| compound | symmetry | system | experiment | functional | remark | result |
|---|---|---|---|---|---|---|
| ZnS | No. 186 | - | ZnS (8-layer polytype, P63mc): volume 19.71 Å³/atom (diffraction) | Stillinger-Weber (force field) | - | average volume per atom 19.7 Å³/atom |
| Ba2Al6BiSb | No. 38 | - | - | BLYP | - | D(E) averaged from about 0.2 eV below to about 0.2 eV above EF 0.377 states/eV per atom |
| Ga2Al2As3Sb | Cmm2 | - | - | r2SCAN | - | average volume per atom 24.4 Å³/atom |
| AgGaSnS4 | No. 82 | - | - | HSE06 | doubtful | directional harmonic mean hole mass ⟨1/mh*⟩⁻¹ 0.562 mₑ |
| Ba2OBrI | No. 12 | on the lattice of Sr2OBrI | - | r²SCAN+D4 | - | low-frequency dielectric constant 6.6 |
| InGaAl2Sb4 | No. 38 | - | - | PBEsol | - | E_form -0.08 eV atom⁻¹ |
| Cu3AsSe3S | No. 160 | at 2 GPa | - | HSE06 | - | theoretical energy band gap 0.00 eV |
| La2YGa | No. 123 | on the lattice of La2YSn | - | HSE12+SOC | - | avg. Fermi velocity vF 3.856 10⁵ m/s |
| WPd2 | No. 71 | - | - | PBEsol | - | D(E) averaged from about 0.2 eV below to about 0.2 eV above EF 0.569 states/eV per atom; avg. Fermi velocity vF 4.956 10⁵ m/s; G_VRH 122.2 GPa; E_VRH 318.8 GPa; Poisson's ratio (Hill) 0.304; longitudinal wave velocity of the polycrystalline aggregate 5.372 km s⁻¹ |
| LiSnAs | No. 156 | - | - | rev-vdW-DF2 | - | bulk modulus B 23 GPa |
| Zr3C2 | No. 164 | -1.5% biaxial strain in the (11-20) plane | - | r2SCAN | - | perpendicular strain ε⊥ along the (11-20) normal 0.811 % |
| Lu2Sn2O7 | No. 12 | - | - | r²SCAN+D3(BJ)-ATM | - | theoretical minimum direct band gap 3.287 eV |
| CsRbHgO2 | No. 107 | - | - | PBEsol | - | single-crystal elastic constant C13 22.82 GPa; single-crystal elastic constant C33 64.18 GPa; single-crystal elastic constant C44 8.20 GPa; Poisson's ratio (Hill) 0.325; longitudinal wave velocity of the polycrystalline aggregate 2.614 km s⁻¹; shear sound speed (polycrystalline) 1.331 km s⁻¹ |
| SnSi3GeO9 | No. 5 | - | - | PBEsol | - | ⟨ε∞⟩ 3.647; long-wavelength refractive index n∞ averaged over polarisation directions 1.910 |
| TiTa2Si2 | No. 127 | - | - | SCAN | doubtful: it includes the strain energy of another functional's geometry | E_form -0.66 eV atom⁻¹ |
| Mg4IrCuIn2 | No. 187 | - | - | HSE06 | - | E_form -0.26 eV atom⁻¹ |
| Cu3Au-type TiIr3 | - | at 20 GPa | - | LDA | without LO-TO splitting | highest phonon wavenumber at q = 0 (without LO–TO splitting) 254 cm^-1 |
| In6PSb2As3 | No. 5 | - | - | PET-MAD-S 1.6 (machine-learned potential) | - | bulk modulus B 52 GPa |
| Cd4Br3Cl5 | Pm | - | - | rev-vdW-DF2 | doubtful: it includes the strain energy of another functional's geometry | mixing energy relative to CdBr2 and CdCl2 in the R-3m structure 2.954 meV/atom |
| SnZnTe2 | P3m1 | - | - | r²SCAN+rVV10 | - | E_form -0.28 eV atom⁻¹ |
| K2HgSiS2Se2 | C2 | - | - | r2SCAN | - | average volume per atom 26.0 Å³/atom |
| NbSe2IBr | No. 2 | - | - | r²SCAN+D3(BJ) | - | cell parameter a 6.782 Å; unit cell dimension b 6.936 Å; unit-cell edge length c 7.717 Å; D_calc 5.420 g/cm3; average nearest-neighbor distance 2.584 Å |
| NiAu2Cu | No. 47 | - | - | HSE06 | - | average volume per atom 14.3 Å³/atom |
| PbSeS | No. 46 | - | - | LDA | - | highest Γ-point phonon frequency of the simulation cell 376.1 cm^-1 |